{"compound": "(110)-oriented zinc-blende ZnS surface", "space_group": "F-43m", "system": "9.6-Å-thick slab", "method": "MS2", "VBM depth below vacuum [eV]": 6.26, "experiment": "ionisation energy 7.5 eV ((110) face, photoemission)"}
{"compound": "(11-20)-oriented AlGaIn2N4 surface", "space_group": "P3m1", "system": "6.7-Å-thick slab", "method": "DFT (PBE)", "VBM depth below vacuum [eV]": 5.44}
{"compound": "(010)-oriented HfK4CS6 surface", "space_group": "Imm2", "system": "17.0-Å-thick slab", "method": "DFT-LDA", "VBM depth below vacuum [eV]": 4.64}
{"compound": "Sn2S3Se", "space_group": "C2/m", "system": "2D form, 2 layers thick", "method": "DFT-LDA", "VBM depth below vacuum [eV]": 6.36}
{"compound": "1T-PtSe2", "system": "2D form, 1 monolayer", "method": "PBE+D3(BJ)", "VBM depth below vacuum [eV]": 5.64}
{"compound": "ZrHf3S5Se3", "space_group": "Pm", "system": "2D form, 2 layers thick", "method": "r²SCAN+D3(BJ)", "VBM depth below vacuum [eV]": 6.22}
{"compound": "Bi2Te3", "space_group": "R-3m", "system": "sheet, 3 layers", "method": "PBE+D3(BJ)", "VBM depth below vacuum [eV]": 4.88, "experiment": "Bi2Te3 (R-3m): ionisation energy 5.3 eV (photoemission threshold)"}
{"compound": "GaInO3", "space_group": "R-3", "system": "(0001) surface, 9.4 Å film", "method": "PBE+D4", "VBM depth below vacuum [eV]": 6.35}
{"compound": "Bi2Br3I3", "space_group": "Cm", "system": "2D form, 2 layers thick", "method": "PBE+D3(BJ)", "remark": "doubtful", "VBM depth below vacuum [eV]": 6.44}
{"compound": "2H-SnS2", "system": "2D form, 3 layers thick", "method": "HSE06@PBE", "VBM depth below vacuum [eV]": 7.22, "experiment": "SnS2 (P-3m1): ionisation energy 6.54 eV"}
{"compound": "(010)-oriented Si5C2Ge3 surface", "space_group": "Cm", "system": "7.1-Å-thick slab", "method": "r2SCAN meta-GGA", "VBM depth below vacuum [eV]": 5.05}
{"compound": "SiGe", "space_group": "Pmma", "system": "(001) surface, 16.8 Å film, hydrogen-capped", "method": "DFT (PBE)", "VBM depth below vacuum [eV]": 4.64}